DFT results

Crystal  Symmetry  measured  Method  Remark  Result
Co4Nb2O9  P-3c1  ordered moment = 2.32 μB (trigonal, for Co, neutron diffraction)  r2SCAN+U  -  largest atom-resolved magnetic moment 2.59 Bohr magnetons; saturation magnetic polarisation J_s 0.00 T; ferromagnetic stabilization energy relative to the lowest competing magnetic order -4 meV per magnetic atom
Co2FeMn  Fm-3m  -  r²SCAN  -  largest atom-resolved magnetic moment 3.15 Bohr magnetons; saturation magnetic polarisation J_s 2.31 T; magnitude of the spin polarization at the Fermi level 21 %; ferromagnetic stabilization energy relative to the lowest competing magnetic order 260 meV per magnetic atom
In3SnSi4O14  P2  -  r²SCAN  -  largest atom-resolved magnetic moment 0.16 Bohr magnetons; saturation magnetic polarisation J_s 0.00 T; ferromagnetic stabilization energy relative to the lowest competing magnetic order -9 meV per magnetic atom
CdCuMnO6Pt  Pmmm  -  r2SCAN+rVV10  the magnetic order is undecided  largest atom-resolved magnetic moment 2.54 Bohr magnetons; saturation magnetic polarisation J_s 0.22 T